1. AlIr [#198]: r²SCAN formation energy -0.89 eV per atom [experimental value: AlIr (Pm-3m): formation enthalpy = -185.5 kJ/mol, or -0.9613 eV/atom (powder, direct synthesis calorimetry)]
2. AgBiTe2 [R-3m], started as R-3m: MS0 formation energy -0.13 eV per atom
3. Al₃LaPd₄ [#166]: vdW-DF-C09 (remark: doubtful: it includes the strain energy of another functional's geometry) formation energy -0.83 eV per atom
4. IrNiSr [#74]: r²SCAN formation energy -0.18 eV per atom
5. Pt₅S [#12]: PBEsol formation energy 0.06 eV per atom
6. AsGa₂In₂N₃ [#160]: PBEsol formation energy -0.08 eV per atom
7. S₃Se₅VW₃ [#156]: r2SCAN+D3(BJ) (remark: doubtful: it includes the strain energy of another functional's geometry) formation energy -0.79 eV per atom
8. CaP₄Sc₂Ti [#10]: vdW-DF-cx (remark: doubtful: it includes the strain energy of another functional's geometry) formation energy -1.33 eV per atom
9. C2H6Zn [P21/c]: r2SCAN+D3(BJ) formation energy -0.08 eV per atom
10. MgAgCl3 [R-3]: HSE06 formation energy -1.42 eV per atom
11. Mg₂O₆SnZr [#146]: PBEsol formation energy -2.71 eV per atom
12. LaInZnTe3 [Cmcm]: HSE06 formation energy -0.99 eV per atom